Calculated properties

According to DFT-PBE, ordered InP0.5As0.5 [R3m] has a density of 4.973 g cm⁻³, an average nearest-neighbor distance of 2.607 Å, a unit-cell edge length a of 4.294 Å, a length of lattice vector c of 21.05 Å and a mean distance between the indium site and the 4 closest atoms of 2.630 Å.
At the DFT-PBE level, Nb3Ir [Pm-3n] (remark: without LO-TO splitting) shows a maximum zone-center phonon frequency (no LO-TO splitting) of 287 cm^-1.
At the PET-OMat-S (machine-learned potential) level, Al1 Ga2 Sb3 [Imm2] (pressure: 8 GPa) shows a bulk modulus K of 81 GPa.
According to DFT-PBEsol, B1 N1 O2 [Pmm2] (with the lattice vectors of BC2N) has an average nearest-neighbor distance of 1.415 Å and a mean distance between the oxygen site and the 4 closest atoms of 1.721 Å.
According to CHGNet 0.3.0 (machine-learned potential), zinc-blende CuCl [F-43m] (initialized as B3 (zinc blende)) has an elastic Debye temperature θD of 142.9 K. When it is measured, the Debye temperature is 240 K (sphalerite, 300 K).
At the MACE-MPA-0 (machine-learned potential) level, B2 Ga1 In2 Sb5 [Imm2] shows a lowest zone-center optical phonon frequency (negative if imaginary) of 38.10 cm^-1.
At the optB88-vdW level, Ti2Nb2CN3 [Pmmm] (remark: doubtful: it includes the strain energy of another functional's geometry) shows an E_f of -1.46 eV atom⁻¹.
At the DFT-PBEsol level, rock-salt VC shows an average volume per atom of 8.8 Å³ per atom. In experiments on VC (Fm-3m), the volume is 9.14 Å³/atom (diffraction).